DFT results

| formula | space group | system | functional | calculated direct band gap [eV] | experiment |
|---|---|---|---|---|---|
| InAlN2 | No. 166 | - | HSE06@PBE | 3.187 | Al0.5In0.5N (alloy, wurtzite, P63mc): optical gap 2.56 eV (film, sputtered on sapphire, degenerate n-type 10^20-10^21 cm-3, Burstein-Moss shifted) |
| HfZrSnSe6 | P3m1 | +1% biaxial strain in the (0001) plane | PBE0@PBE | 2.453 | - |
| wolframite-type ScNbO4 | P2/c | +2% biaxial strain in the (001) plane | GW (G0W0 from PBE) | 5.185 | ScNbO4 (P2/c): optical gap 4.8 eV (from a fit with excitons, not a Tauc plot, at room temperature, by diffuse reflectance, on a powder) |
| MoSSe | No. 187 | - | HSE06@PBE | 1.407 | - |
| Sr2SnZrO6 | No. 123 | - | HSEsol | 5.468 | - |
| Cu2InAlO4 | P-3m1 | - | LDA | 1.353 | - |
| LiI | Fm-3m | - | PBE0@PBE | 6.175 | band gap 5.9 eV |
| ZrSn2S6 | - | 2D sheet, +1% biaxial strain in its plane | HSE06@PBE | 2.256 | - |